Computed values

[DFT-r2SCAN] C40 NbSi2 in P6222: shear modulus of elasticity = 152 GPa, elastic modulus (E) = 357 GPa [measured: shear modulus 153.2 GPa (single crystal, resonant ultrasound spectroscopy), Young's modulus 362.8 GPa (single crystal, resonant ultrasound spectroscopy)]
[DFT-r2SCAN] Th2O2Se (0001) surface in P-3m1, No. 164: specific surface energy = 1.01 J/m²
[DFT-r2SCAN] Mg4Rh6PtAs6 in Im-3m, No. 229: crystal density = 8.40 g/cm3, decomposition energy (negative if stable) = 38 meV atom⁻¹, cohesive energy per atom = 4.34 eV atom⁻¹, electronic DOS g(EF) = 0.33 per eV per atom
[r2SCAN+rVV10] Cs2S3O10 in P-1, No. 2: formation energy from the elements = -1.69 eV atom⁻¹
[DFT-r2SCAN] AuIn2 in Fm-3m: formation energy from the elements = -0.31 eV atom⁻¹ [measured: formation enthalpy -18 kcal/mol (298.15 K)]
[DFT (LDA)] Al13O20 in C2/m, No. 12, compare: mixture: V_LDA = 9.37 A^3/atom, E_form calculated within the LDA = -3.295 eV atom⁻¹, maximum local magnetic moment (LDA) = 0.19 Bohr magnetons
[revTPSS] Nb6BiTe in Pm-3: total magnetic moment per atom = 0.00 μB/atom
[r2SCAN+rVV10] MgSi4C3N2 in I-4m2, No. 119: total magnetic moment per atom = 0.00 μB/atom
[r2SCANh] Na2Mo3Se4 in P-1, No. 2, neutral vacancy on the Se sublattice (V_Se), Se-rich growth conditions: formation energy = 3.44 eV
[DFT-r2SCAN] Ca4Ir6O19 in I23, No. 197: shear modulus of elasticity = 35 GPa, elastic modulus (E) = 93 GPa
[r2SCAN+rVV10] Sc2Ta2W3Re2 in I4mm (remark: the magnetic order is undecided): maximum local magnetic moment = 0.53 Bohr magnetons, magnetisation μ0M = 0.06 T, magnitude of the spin polarization at the Fermi level = 8 %, energy of the lowest non-ferromagnetic order relative to the ferromagnetic state = 0.0 meV per magnetic atom
[DFT-r2SCAN] Ca6FeCrN6 in Amm2, No. 38: shear modulus of elasticity = 53 GPa, elastic modulus (E) = 134 GPa